Simulation summary

According to r2SCAN0, stannite Cu<sub>2</sub>CdGeSe<sub>4</sub> in I-42m has a calculated smallest direct gap of 1.764 eV. Measurements on it find a band gap of 1.29 eV (300 K).
At the DFT (LDA) level, Rb2AgBr7 in I4/mmm (remark: doubtful: the gap is so narrow that the bands may be crossed or inverted) shows a calculated smallest direct gap of 0.118 eV.
At the DFT-PBEsol level, hafnium titanium oxide (HfTiO<sub>4</sub>) in P-42<sub>1</sub>m (under biaxial strain of +1.6% in the (001) plane) shows a calculated smallest direct gap of 2.463 eV.
According to DFT-PBEsol, AgPbSeF in P4/nmm has a calculated smallest direct gap of 1.508 eV.
According to CAM-B3LYP, Al<sub>7</sub>NSb<sub>6</sub> in I-4m2 (remark: doubtful: the k-mesh, or the interpolation on it, may be too coarse) has a calculated smallest direct gap of 5.640 eV.
According to HSE12, ilmenite-type ZnSiO<sub>3</sub> in R-3 (under biaxial strain of -1% in the (10-10) plane) has a calculated smallest direct gap of 6.823 eV.
At the HSE06+D3 level, HgN3 in P21/c (at 0.5 GPa) shows a calculated smallest direct gap of 3.530 eV.
According to HSE06+D3, CH3N3O2S in P-1 (+2% uniaxial strain along [001]) has a calculated smallest direct gap of 5.883 eV, a hole mass (harmonic mean over directions) of 4.718 m_e, an energy relative to the unstrained cell of 0.076 meV/atom and a uniaxial stress, positive in tension of 0.175 GPa.